Compound	Space group	Case	Theory	Remark	Result	experimental value
Cd3Zn5S6Te2	P3m1	I substituting for S (site 2 of 6), 1 in 18	hybrid DFT (HSE06)	-	calculated widest gap near the Fermi level 0.795 eV; calculated gap between filled and empty levels 0.000 eV	-
Ba2La2NiTe2O12	R-3	neutral interstitial Ni, cell size N_atoms = 38	DD-RSH-CAM	doubtful: the moment doesn't fit the electron count, so bands are partly filled on this k-mesh	calculated widest gap near the Fermi level 2.134 eV; calculated gap between filled and empty levels 0.000 eV; net spin moment of the cell 5 μB; largest spin moment on one atom 1.861 μB	-
ordered ZnS0.25Se0.5Te0.25	I-4	neutral vacancy on the Se sublattice (site 1 of 2), cell size N_atoms = 32	HSE12	-	calculated widest gap near the Fermi level 1.953 eV; calculated gap between filled and empty levels 1.953 eV	-
MnTe	I-4m2	Bi-for-Te substitution, substituted fraction x = 1/16	DFT (r2SCAN)	-	calculated widest gap near the Fermi level 1.135 eV; calculated gap between filled and empty levels 0.311 eV	undoped MnTe (NiAs type, P63/mmc): band gap = 1.27 eV
SrCaMnO4	I4mm	-	DD-r2SCANH	-	calculated widest gap near the Fermi level 2.529 eV; calculated gap between filled and empty levels 2.529 eV; largest spin moment on one atom 2.653 μB	-
triclinic BiTaO4	-	Ge-for-O substitution (site 8 of 8), substituted fraction x = 1/16	hybrid DFT (HSE06)	-	calculated widest gap near the Fermi level 1.905 eV; calculated gap between filled and empty levels 1.905 eV	undoped BiTaO4 (P-1): band gap = 3.06 eV (powder, UV-vis diffuse reflectance)
Ca3SiO	Imma	Se substituting for Si, 1 in 6	optPBE-vdW	-	calculated widest gap near the Fermi level 0.360 eV; calculated gap between filled and empty levels 0.000 eV	undoped Ca3SiO (Imma): band gap = 0.87 eV (powder, diffuse reflectance)
Ca2MgO3	P-3m1	-	WC	-	calculated widest gap near the Fermi level 3.936 eV; calculated gap between filled and empty levels 3.936 eV	-
NaZnP	P63/mmc	neutral Kr interstitial defect, cell size N_atoms = 24	DFT (r2SCAN)	-	calculated widest gap near the Fermi level 1.323 eV; calculated gap between filled and empty levels 1.323 eV	-
Pb5CdSe3Te3	P3m1	neutral vacancy on the Te sublattice (site 3 of 3), cell size N_atoms = 36	HISS+SOC	-	calculated widest gap near the Fermi level 0.345 eV; calculated gap between filled and empty levels 0.345 eV	-
BaSr4O5	C2/m	Se substituting for O (next to 2 Ba and 4 Sr), 6.67% Se	hybrid DFT (HSE06)	-	calculated widest gap near the Fermi level 3.906 eV; calculated gap between filled and empty levels 3.906 eV	-
Ba3In2O5Cl2	I4/mmm	I-for-Cl substitution, substituted fraction x = 1/4	DD-RSH-CAM	-	calculated widest gap near the Fermi level 4.238 eV; calculated gap between filled and empty levels 4.238 eV	-
ordered Mg0.4Cd0.6S	Imm2	-	HISS	-	calculated widest gap near the Fermi level 3.204 eV; calculated gap between filled and empty levels 3.204 eV	-
SrCaGe	P4/nmm	-	hybrid DFT (HSE06)	-	calculated widest gap near the Fermi level 0.887 eV; calculated gap between filled and empty levels 0.887 eV	-
CuAu-ordered CuAlSe2	-	Zn-for-Cu substitution, substituted fraction x = 1/8	DD-r2SCANH	-	calculated widest gap near the Fermi level 2.044 eV; calculated gap between filled and empty levels 0.000 eV	undoped CuAlSe2 (chalcopyrite, I-42d): band gap = 2.71 eV
HgZn5S3Se3	Pm	-	hybrid DFT (HSE06)	-	calculated widest gap near the Fermi level 2.080 eV; calculated gap between filled and empty levels 2.080 eV	-